First-principles data

According to HSE06, GaCdAgTe$_{2}$Se (Cc, monoclinic) (ε$_{biax}$ = +3% in the (100) plane) has a theoretical E$_{g}$ of 0.9 eV.
At the AM05 level, TaCu$_{2}$ intermetallic (Fmmm, orthorhombic) shows a theoretical E$_{g}$ of 0.0 eV.
According to PBEsol, SnMg$_{3}$Se$_{2}$Te$_{2}$ (R3m, rhombohedral) (ε$_{biax}$ = -1.2% in the (11-20) plane) has a strain energy E$_{s}$ of 2.319 meV/atom and an average in-plane normal stress (+ tensile, − compressive) of -1.267 GPa.
At the PBEsol level, ScFeCo (Imma) shows an average volume per atom of 13 Å^3/atom.
According to r2SCAN, Ge$_{7}$S$_{2}$SeTe$_{4}$ (R3m, rhombohedral) has a unit-cell parameter a of 4.038 Å, a lattice parameter c of 75.03 Å, a volumetric mass density of 5.465 g/cm³, an average nearest-neighbor distance of 2.705 Å, a shortest Ge–neighbor distance in the first coordination shell of 2.576 Å and a distance from Ge to its farthest first-shell neighbor of 3.277 Å.
According to r2SCAN, Ta$_{6}$CrMo$_{5}$ intermetallic (Immm, orthorhombic) has a D(E) averaged from about 0.4 eV below to about 0.4 eV above E$_{F}$ of 0.810 states/eV per atom, an isotropic shear modulus μ (Hill approximation) of 72.43 GPa, an aggregate Young's modulus Y (VRH) of 197.3 GPa, a Poisson's ratio from the Hill-averaged bulk and shear moduli of 0.362, a longitudinal wave speed c$_{L}$ in a polycrystal of 4.940 km/s and a polycrystalline transverse sound velocity of 2.299 km/s.
According to HSE06, Ca3Ti2O7 (Imm2) has a theoretical E$_{g}$ of 3.9 eV. In the lab, Ca3Ti2O7 (Cmc21) shows a band gap of 3.94 eV (single crystal, 300 K, optical absorption).
According to HSE06, the rubidium chromium sulfide RbCr$_{5}$S$_{8}$ (C2/m, monoclinic) has a theoretical E$_{g}$ of 1.7 eV.
According to LDA, AlTa$_{3}$ intermetallic (Immm, orthorhombic) has a D(E) averaged from about 0.2 eV below to about 0.2 eV above E$_{F}$ of 0.912 states/eV per atom and an average v$_{F}$ of 3.269 10⁵ m/s.
According to r2SCAN, PdRb$_{2}$SSe (C2/m, monoclinic) (ordered, space group C2/m, 50% unlike pairs) has a relative energy vs. Imm2 ordering of -0.856 meV/atom.
At the PBEsol level, Hg$_{2}$Pb$_{2}$S$_{3}$Te (R3m, rhombohedral) shows a ΔE$_{f}$ of -0.2 eV/atom.
According to r2SCAN, cabriite (SnCuPd$_{2}$) has a D(E) averaged from about 0.4 eV below to about 0.4 eV above E$_{F}$ of 0.442 states/eV per atom.